GdO<sub>6</sub>TaTi (space group Pna2<sub>1</sub>), pair: Ta Ti; a learned potential, in random cells that it relaxed and DFT didn't; ordering energy from a machine-learning potential, with cells relaxed by the potential rather than by DFT: 7 meV/atom
MgTe<sub>4</sub>Y<sub>2</sub> (space group Pnma); r²SCAN+rVV10; shear modulus: 18 GPa; Young's modulus: 48 GPa
ZrAl2 (space group I41/amd); r2SCAN meta-GGA; ΔH<sub>f</sub>: -0.57 eV per atom [experimental value: ZrAl2 (P63/mmc): formation enthalpy = -147 kJ/mol (298.15 K, value recommended from a review of earlier thermodynamic measurements)]
I<sub>2</sub>Si<sub>2</sub>Te<sub>3</sub> (space group P-4); r²SCAN+D4; ρ<sub>calc</sub>: 4.14 g cm⁻³; decomposition energy ΔE<sub>d</sub> (compound minus competing phases): 39 meV/atom